First-principles data

| crystal | space group | system | method | remark | result | measured |
|---|---|---|---|---|---|---|
| stannic oxide | P6_3mc | - | PBE+D3(BJ) | - | volume per atom 13 Å³ per atom | SnO2 (P42/mnm): volume = 11.92 Å³/atom (diffraction) |
| BFN | P4/mmm | biaxially strained by +1.6% in the (001) plane | GGA-PBEsol | - | out-of-plane strain ε_⊥ for the (001) orientation -1.528 % | - |
| Cu3Zn2 | R-3m | biaxially strained by +4.5% in the (0001) plane | GGA-PBE | - | ΔE vs. the undeformed cell 23.54 meV per atom; mean in-plane stress σ_∥ (positive = tensile) 6.071 GPa | - |
| Hf2Ti6CN3 | C2/m | ε_[100] = -4.5%, uniaxial | r²SCAN | - | distance from Ti to its farthest first-shell neighbor 2.160 angstrom; mean lateral strain ε_lat 1.466 % | - |
| hcp Ag | P63/mmc | -1% uniaxial strain along [0001] | PET-OMAD-S (machine-learned potential) | - | volume per atom 17 Å³ per atom | unstrained Ag (P63/mmc): volume = 17.81 Å³/atom (diffraction) |
| Ba2LaSbO6 | R-3 | biaxially strained by -1% in the (0001) plane | PBE0@PBE | - | computed min. direct gap 6.527 eV | - |
| Ti2NbTa2C5 | R3m | ε_[0001] = -0.75%, uniaxial | GGA-PBEsol | - | density of electronic states g(E) within roughly 0.2 eV on either side of the Fermi level 0.321 states/eV per atom; ΔE vs. the undeformed cell 0.876 meV per atom; uniaxial stress (tension positive) -3.490 GPa | - |
| MnCo3PbSi3 | R3 | - | r²SCAN | - | density of electronic states g(E) within roughly 0.2 eV on either side of the Fermi level 0.555 states/eV per atom; DOS spin polarization near E_F -53.25 %; maximum site-projected spin moment 2.400 μB | - |
| GaAlO3 | Cm | at 6 GPa | TPSS | - | computed band gap 3.6 eV | GaAlO3 (alloy, R-3c): band gap = 6.45 eV (film, XPS energy-loss onset) |
| Ta3SbO10 | Pm | ε_[010] = +2.25%, uniaxial | GGA-PBE | - | computed band gap 0.8 eV | - |
| ordered Cd0.625Hg0.375Te | Pm | ordered, space group Pm, 54% unlike pairs | vdW-DF-cx | doubtful: it includes the strain energy of another functional's geometry | total energy minus that of the Pm configuration in which 33% of pairs are unlike 1.016 meV per atom | - |
| ordered Hf0.25Zr0.25Ti0.5O2 | C2/m | - | r²SCAN | - | lattice parameter a 9.433 angstrom; b lattice parameter 6.223 angstrom; unit-cell edge length c 4.717 angstrom; mass per unit volume 5.919 g cm⁻³; ⟨d_NN⟩ 1.990 angstrom; angle β between the conventional lattice vectors a and c 90.58 ° | - |
| monoclinic tungstic oxide | P2_1/c | biaxially strained by -1.6% in the (001) plane | GGA-PBEsol | doubtful | m_e* 0.42 mₑ | unstrained WO3 (P21/c): electron mass = 0.9 m_e (298 K, approximate value) |
| ordered In0.75Ga0.25P0.25As0.75 | Pmm2 | ε_[100] = +0.75%, uniaxial | LAK | - | volume per atom 28 Å³ per atom | - |
| NiPt | Pm-3m | - | GGA-PBEsol | - | lattice parameter a 2.945 angstrom; mass per unit volume 16.50 g cm⁻³; ⟨d_NN⟩ 2.550 angstrom | - |
| Sb2SeTe2 | - | freestanding sheet | HSE06@PBE | - | computed band gap 1.0 eV | - |
| ordered Sc0.75In0.25N | Pmmm | - | PBEsol0 | - | computed band gap 2.5 eV | - |
| Cs2PbGeI6 | P4/mmm | - | PET-OMat-S (machine-learned potential) | - | single-crystal elastic constant C44 4.73 GPa | - |
| HfZr4V2N7 | Cm | - | GGA-PBE | - | density of electronic states g(E) within roughly 0.4 eV on either side of the Fermi level 0.415 states/eV per atom | - |
| Mn2Al2PbSi | P4mm | ferromagnetic (001) sheets with alternating magnetization | LDA | - | volume per atom 15 Å³ per atom | - |
| InGa2N3 | P3m1 | -1.2% uniaxial strain along [1-100] | GGA-PBEsol | - | mean lateral strain ε_lat 0.327 % | - |
| ordered Sc0.5Al0.5N | R-3m | - | GGA-PBEsol | without LO-TO splitting | top zone-centre optical mode 739 1/cm | - |
| potassium hexachloroniobate(V) | I-4m2 | - | optB88-vdW | doubtful | m_h* (harmonic average over directions) 1.619 mₑ | - |
| zinc gallium sulfide | R-3m | - | r2SCAN+D3(BJ) | - | ΔE_f -0.9 eV/atom | - |